hexagonal WO3 (P6/mmm): theory against experiment

### Volume
| source | value | notes |
|---|---|---|
| r²SCAN | 14.93 Å³/atom | calculated |
| r2SCAN+rVV10 | 14.86 Å³/atom | calculated |
| HSE06 | 14.77 Å³/atom | calculated |
| BLYP | 15.66 Å³/atom | calculated |
| WC | 15.03 Å³/atom | calculated |
| LDA+U | 14.9 Å³/atom | calculated |
| PBEsol | 14.99 Å³/atom | calculated |
| AM05 | 15.08 Å³/atom | calculated |
| r2SCAN+U | 14.94 Å³/atom | calculated |
| r2SCAN+SOC | 14.91 Å³/atom | calculated |
| SOGGA | 15.02 Å³/atom | calculated |
| SevenNet-l3i5 (machine-learned potential) | 15.7 Å³/atom | calculated |
| LDA | 14.79 Å³/atom | calculated |
| PBE | 15.3 Å³/atom | calculated |
| expt. | 14.99 Å³/atom | diffraction |

### Lattice constant c
| source | value | notes |
|---|---|---|
| PBE | 3.827 Å | calculated |
| HSE06 | 3.79 Å | calculated |
| r²SCAN | 3.797 Å | calculated |
| PBEsol | 3.808 Å | calculated |
| LDA | 3.791 Å | calculated |
| expt. | 3.899 Å | diffraction |

### Lattice constant a
| source | value | notes |
|---|---|---|
| r²SCAN | 7.381 Å | calculated |
| HSE06 | 7.37 Å | calculated |
| LDA | 7.376 Å | calculated |
| PBEsol | 7.403 Å | calculated |
| PBE | 7.444 Å | calculated |
| expt. | 7.298 Å | powder, diffraction |